Calculated properties

When SrPb₃S₄ (space group R-3m, No. 166) (uniaxially strained by -0.5% along [1-100]) is calculated with PET-OMAD-S (machine-learned potential), the average volume per atom is 26.0 Å³ per atom. When Mg₃MoP₄ (space group Pmn2₁, No. 31) is calculated with PET-OMAD-S (machine-learned potential), the average volume per atom is 23.5 Å³ per atom. When Sc2YAl2N5 (space group R3m) (-1.5% biaxial strain in the (0001) plane) is calculated with PET-OMat-S+D3(BJ) (machine-learned potential), the average volume per atom is 10.4 Å³ per atom. When Sc₂AsTe (space group C2/m, No. 12) is calculated with HSE03, the average volume per atom is 22.7 Å³ per atom. We ran AM05 on AuCd₂AlS₄ (space group I-42m, No. 121) and found that its average volume per atom is 22.7 Å³ per atom. We ran r²SCAN+rVV10 on Rb₂CaThSe₄ (space group P2/m, No. 10) and found that its average volume per atom is 32.1 Å³ per atom. We ran revPBE0 on Pb₃Sn₂S₃Se₂ (space group R3m, No. 160) (external pressure of 2 GPa) and found that its average volume per atom is 26.6 Å³ per atom. We ran GAM on ZnSnSb₂ (space group I-42d, No. 122) (-0.75% biaxial strain parallel to (110)) and found that its average volume per atom is 34.3 Å³ per atom. We ran DFT-PBEsol on NaNbF₆ (space group Fm-3m, No. 225) and found that its average volume per atom is 18.4 Å³ per atom. As measured, CsGaS2 (C2/c) has a volume of 30.83 Å³/atom (diffraction). When CsGaS2 (space group R-3m) is calculated with DFT (LDA), the average volume per atom is 22.6 Å³ per atom. When CdSnGeO₂Br₂ (space group Cm, No. 8) is calculated with DFT (LDA), the average volume per atom is 20.5 Å³ per atom. As measured, LaNbO4 (C2/c) has a volume of 13.95 Å³/atom (diffraction). We ran DFT (r2SCAN) on LaNbO₄ (space group C2/m, No. 12) and found that its average volume per atom is 16.8 Å³ per atom. We ran hybrid DFT (HSE06) on Sr2Rh3Mg (space group R-3m) and found that its average volume per atom is 19.9 Å³ per atom. When SnSSe (space group Cc, No. 9) is calculated with MS1, the average volume per atom is 32.1 Å³ per atom. When YSbO3 (space group R3m) is calculated with LAK, the average volume per atom is 18.1 Å³ per atom. We ran CHGNet 0.3.0 (machine-learned potential) on La2Sc3P4As (space group Imm2) (+2.4% biaxial strain in the (010) plane) and found that its average volume per atom is 23.7 Å³ per atom. When InSbO₄ (space group P2₁/c, No. 14) is calculated with HSE12s, the average volume per atom is 11.9 Å³ per atom. We ran SOGGA11 on NiSnP (space group F-43m, No. 216) and found that its average volume per atom is 18.2 Å³ per atom. When Ag2Au (space group Cmcm) is calculated with DFT (r2SCAN), the average volume per atom is 17.4 Å³ per atom. When Ba₂ZnTeO₆ (space group Fm-3m, No. 225) is calculated with DFT-PBEsol, the average volume per atom is 13.3 Å³ per atom. We ran PET-OMat-S (machine-learned potential) on TiAgCu4 (space group F-43m) and found that its average volume per atom is 13.5 Å³ per atom. We ran WC on NaAgCdGeSe₄ (space group I-4, No. 82) and found that its average volume per atom is 26.9 Å³ per atom. We ran DFT-PBEsol on CuAl3 (space group Pm-3m) and found that its average volume per atom is 14.7 Å³ per atom. We ran SCAN on K₂Mg₂Si₂O₇ (space group P-31m, No. 162) (external pressure of 4.5 GPa) and found that its average volume per atom is 10.8 Å³ per atom. When unstrained ZnS (15-layer polytype, R3m) is measured, the volume is 19.85 Å³/atom (diffraction). When 15R-ZnS (+3% biaxial strain parallel to (0001)) is calculated with DFT-PBEsol, the average volume per atom is 20.0 Å³ per atom. When RuNi₂Cu (space group P-6m2, No. 187) is calculated with MACE-MPA-0 (machine-learned potential), the average volume per atom is 12.0 Å³ per atom. When NaSe (space group C2/m, No. 12) is calculated with vdW-DF-cx, the average volume per atom is 25.0 Å³ per atom. We ran DFT (LDA) on Cd4HgSeTe4 (space group I-4m2) and found that its average volume per atom is 32.0 Å³ per atom. When In₆NP₄As (space group P3m1, No. 156) (external pressure of 2 GPa) is calculated with DFT-PBEsol, the average volume per atom is 23.4 Å³ per atom. We ran r²SCAN+D3(BJ) on P₂S₃ (space group R-3m, No. 166) and found that its average volume per atom is 17.9 Å³ per atom. We ran PET-OMAD-S (machine-learned potential) on NbVMo₂ (space group F-43m, No. 216) and found that its average volume per atom is 15.2 Å³ per atom. We ran hybrid DFT (HSE06) on Ba₂Rh₂Zn (space group R-3m, No. 166) (-0.8% biaxial strain parallel to (0001)) and found that its average volume per atom is 33.1 Å³ per atom.